Within r2SCAN, Hf2Te [I4/mmm] (at the lattice parameters of Ti2Te) is found to have a resistivity times mean free path, ρλ (in the basal plane) of 11.70 10⁻¹⁶ Ω m² and a resistivity times mean free path, ρλ (along c) of 9.506 10⁻¹⁶ Ω m².
CdZr2N [R-3m] was studied in PET-OMat-S (machine-learned potential), where its volume equals 17.7 Å³/atom.
In the lab, KYS2 (R-3m) shows a band gap of 4.01 eV (doped, band edge in photoluminescence excitation). Within HSE06, KYS2 [R-3m] is found to have a calculated band gap of 3.33 eV.
Pt2Mg3In [Pn-3m] was studied in WC (remark: doubtful: it includes the strain energy of another functional's geometry), where its energy of mixing from PtIn2 and PtMg2 in the Fm-3m structure equals -23.42 meV/atom.
LaTi2InC [P4/mmm] was studied in LDA, where its density of states within about 0.2 eV of the Fermi level equals 0.990 states/eV per atom, its spin polarisation near the Fermi level equals 10.30 % and its largest spin moment on one atom equals 0.232 μB.
Within vdW-DF3-opt1, SrMgS2O8 [R-3] (+3% biaxial strain parallel to (0001)) is found to have a volume of 11.9 Å³/atom.
Within PBEsol, B5P2AsSb2 [R3m] (remark: doubtful) is found to have a mean electronic relative permittivity of 10.44, a mean lattice thermal conductivity at 300 K of 147.1 W/(m K), a lattice thermal conductivity across the c axis at 300 K of 194.1 W/(m K), a lattice thermal conductivity along the c axis at 300 K of 52.96 W/(m K), a mean lattice thermal conductivity at 300 K with a single isotope of each element of 168.5 W/(m K) and a long-wavelength refractive index (mean over directions) of 3.232.
Within HSE06, Ba2GaNbO6 [Fm-3m] is found to have a calculated band gap of 4.91 eV.
Within GFN1-xTB (tight binding), Al4PAs2Sb [R3m] is found to have a volume of 22.3 Å³/atom.
Cd2Si2P3Sb [C2] was studied in PBEsol, where its electron effective mass equals 0.19 m_e.
Co2Sn3Pb [Fmm2] was studied in PBEsol, where its volume equals 18.3 Å³/atom.
Within HSE06+D3(BJ), POF [Pna21] is found to have a calculated smallest direct gap of 4.887 eV.
Within PBEsol, LiMg3Ge8 [R-3m] is found to have an elastic constant C33 of 78.51 GPa, an elastic constant C44 of 23.47 GPa, a Poisson's ratio (Hill average) of 0.268, a longitudinal speed of sound in a polycrystal of 4.547 km/s, a transverse speed of sound in a polycrystal of 2.560 km/s and an elastic Debye temperature of 310.9 K.
BaCoSiO6 [P312] was studied in HSE12s (remark: not the ground state), where its magnetic moment equals 0.33 μB/atom.
Within r2SCAN, HgZn3Te4 [Amm2] is found to have a lowest optical phonon at the zone centre (negative if imaginary) of 22.42 cm⁻¹.
Within PET-MAD-S 1.6 (machine-learned potential), Cs2CaMgBi2 [P-4m2] is found to have a shear modulus (Hill average) of 10.65 GPa, a Young's modulus (Hill average) of 26.10 GPa, an elastic constant C11 of 35.47 GPa, an elastic constant C12 of 5.55 GPa, an elastic constant C13 of 9.32 GPa and an elastic constant C33 of 24.00 GPa.
SnGe2SiTe8 [P-4] was studied in HSE06, where its calculated smallest direct gap equals 1.258 eV.
Within PBEsol, Al5PSb4 [R3m] is found to have a volume of 27.4 Å³/atom.
ZnV2Ga4 [I4/mmm] was studied in r2SCAN+rVV10, where its formation energy equals -0.06 eV/atom.
Within PBEsol, CuCd2GaSe4 [I-4] (-3.6% biaxial strain parallel to (110)) (remark: without LO-TO splitting) is found to have a highest zone-center phonon of 253 cm-1.
Within PBEsol, MgCdZn2TeS3 [Cm] (remark: doubtful) is found to have a static dielectric constant of 9.6.
Within PBEsol, SnPbGeTe3 [Cc] is found to have a formation energy of -0.23 eV/atom.
Within r2SCAN, BeZnS2 [Pmn2_1] is found to have an energy relative to the P-4m2 structure of -7.52 meV/atom.
Within PBEsol, Cs2ThI4Br2 [C2/m] is found to have a volume of 44.0 Å³/atom.
BiAsSeTe2 [P2/m] was studied in r2SCAN+D3(BJ), where its electron effective mass equals 0.11 m_e.
Within LDA, Al3BN4 [P-43m] (+0.5% biaxial strain parallel to (110)) is found to have a mean electronic relative permittivity of 4.807 and a long-wavelength refractive index (mean over directions) of 2.192.
Nb2Pd [I4/mcm] (-0.8% biaxial strain parallel to (001)) was studied in r2SCAN (remark: without LO-TO splitting), where its highest zone-center phonon equals 297 cm-1.
Within SevenNet-0 (machine-learned potential), SiMoO5 [C2/c] is found to have an elastic Debye temperature of 445.9 K.
MgLuAlO4 [Imma] (under uniaxial strain of +1% in the [010] direction) was studied in r2SCAN, where its volume equals 11.6 Å³/atom.
Within r2SCAN, ZrRhCoAl [F-43m] (remark: not the ground state; without LO-TO splitting) is found to have a highest zone-center phonon of 283 cm-1.
Zr3Nb2MoN6 [P3m1] was studied in BLYP, where its calculated band gap equals 0.00 eV.
Within optB88-vdW, HgGa2PbBr4 [C2/m] is found to have a volume of 32.3 Å³/atom.